Computed values

| Crystal | Symmetry | measured | Method | net spin moment [μB per atom] |
|---|---|---|---|---|
| rhombohedral TlNiF<sub>6</sub> | R-3 | - | r²SCAN+rVV10 | 0.12 |
| tetragonal Fe<sub>2</sub>CoGe | P4/mmm | Fe2CoGe (F-43m): saturation moment per atom = 1.25 μB (polycrystal, 5 K, SQUID magnetometry at 5 T) | hybrid DFT (HSE06) | 1.98 |
| tetragonal CuAgCoBr<sub>4</sub> | I-4 | - | hybrid DFT (HSE06) | 0.43 |
| orthorhombic LaCo<sub>2</sub>SbAs | Fmm2 | - | WC | 0.34 |